{"compound": "Sc4PtPd2Zn", "space_group": "R-3m", "method": "r2SCAN meta-GGA", "DOS near EF (about ±0.4 eV) [states/eV per atom]": 0.658}
{"compound": "GaAl2N3", "space_group": "C2/m", "system": "(100) surface, film 12.3 angstroms in thickness", "method": "HSEsol", "calculated energy band gap [eV]": 3.1, "expt.": "GaAl2N3 (alloy, P63mc): band gap 4.87 eV (film, optical transmittance and reflectance)"}
{"compound": "Mn2CoAl2B2", "space_group": "Cmmm", "system": "(100) surface, film 5.7 angstroms in thickness", "method": "r2SCAN meta-GGA", "net magnetization [μ_B/atom]": 0.8}
{"compound": "NbRh", "space_group": "P4/mmm", "method": "SOGGA", "DOS near EF (about ±0.4 eV) [states/eV per atom]": 0.856}
{"compound": "CaYAgAl", "space_group": "F-43m", "method": "r2SCAN meta-GGA", "DOS near EF (about ±0.2 eV) [states/eV per atom]": 0.513, "average vF [10⁵ m/s]": 5.724}
{"compound": "copper(II) tantalate (CuTa2O6)", "space_group": "P-1", "method": "r2SCAN meta-GGA", "remark": "doubtful: it includes the strain energy of another functional's geometry", "heat of formation [eV/atom]": -2.5}
{"compound": "α-copper diarsenate", "method": "HSE06 hybrid DFT", "remark": "not the ground state", "unit cell dimension a [angstrom]": 7.468, "lattice constant b [angstrom]": 8.236, "c [angstrom]": 9.869}
{"compound": "Ba3LaO4", "space_group": "C2/m", "method": "DFT (PBEsol)", "average volume per atom [Å3/atom]": 19}